DFT results

Compound  Symmetry  System  Functional  Result  experiment
TaRu  P4/mmm  (110) in-plane biaxial strain of +2%  DFT-PBEsol  a 3.015 Å; c 3.458 Å; calculated density 14.92 g cm⁻³; average nearest-neighbor distance 2.708 Å; distance from ruthenium to the closest atom in its first coordination shell 2.708 Å; longest Ru bond length in the first coordination shell 3.458 Å  unstrained TaRu (L1_0, P4/mmm): density 14.83 g/cm³; unstrained TaRu (P4/mmm): a = 3.053, c = 3.389 Å (diffraction)
MgPb  Pmma  under uniaxial strain of +1% in the [010] direction  PET-OMat-S (machine-learned potential)  V/N 26.6 Å^3/atom  -
Hf<sub>2</sub>N<sub>2</sub>S  P-3m1  -  DFT-PBE  formation enthalpy -1.76 eV per atom  -
Re<sub>3</sub>B  Cmcm  -  PET-OMat-S (machine-learned potential)  formation enthalpy -0.20 eV per atom  -